Calculated properties

Ge2SbTe2 (No. 160), start: HSE06 by G0W0@HSE06 → min. Eg^dir (G0W0, HSE06 start) 0.74 eV, smallest vertical gap relative to the band gap Eg, both from HSE06-based G₀W₀ 0.31 eV
rubidium calcium antimonide RbCaSb (No. 129), start: HSE06 by G0W0@HSE06 → min. Eg^dir (G0W0, HSE06 start) 2.96 eV, smallest vertical gap relative to the band gap Eg, both from HSE06-based G₀W₀ 0.14 eV
Cs-Mg-Sn compound Cs2MgSn (No. 63), start: HSE06 by G0W0@HSE06 → min. Eg^dir (G0W0, HSE06 start) 0.97 eV, smallest vertical gap relative to the band gap Eg, both from HSE06-based G₀W₀ 0.00 eV
cesium yttrium mercury selenide CsYHgSe3 (No. 63), start: HSE06 by G0W0@HSE06 → min. Eg^dir (G0W0, HSE06 start) 2.99 eV, smallest vertical gap relative to the band gap Eg, both from HSE06-based G₀W₀ 0.00 eV; vs experiment: band gap = 2.54 eV (single crystal, (001) face, single-crystal optical absorption)